DFT results

Q: What does r²SCAN give for Cu2HgSnTe4 in I-4?
A: The magnetic moment is 0.0 μB per atom.

Task: estimate the r²SCAN result for Zr4Sb2H in I4mm.
Answer: density 7.36 g/cm³, energy above competing phases -9 meV/atom, cohesive energy 5.06 eV/atom and states at Fermi level 0.37 per eV per atom

Task: estimate the r²SCAN result for SrAgP in P-62m.
Answer: volume 22 Å³ per atom
Experimentally, SrAgP (P63/mmc) has a volume of 23.09 Å³/atom (diffraction).

Q: What does r²SCAN give for ScTiN2 in R-3m?
A: The magnetic moment is 0.0 μB per atom.